Within GLLB-SC, dimagnesium nickel tetrahydride (space group I-42m) is found to have a calculated E_g,dir − E_g (GLLB-SC) of 1.77 eV.
Cs2SnH2F4 (space group I4/mmm) was studied in r²SCAN+rVV10, where its ρ equals 4.23 g cm⁻³, its decomposition energy (negative if stable) equals 51 meV atom⁻¹ and its atomization energy per atom equals 3.60 eV per atom.
strontium cobalt phosphide (SrCoP) (space group P6_3/mmc) was studied in r2SCAN meta-GGA, where its heat of formation equals -0.70 eV per atom.
Zr2Fe12P7 (space group P-6) was studied in r2SCAN meta-GGA, where its cell volume per atom equals 11.7 A^3/atom. When Zr2Fe12P7 (P-6) is measured, the volume is 12.00 Å³/atom (diffraction).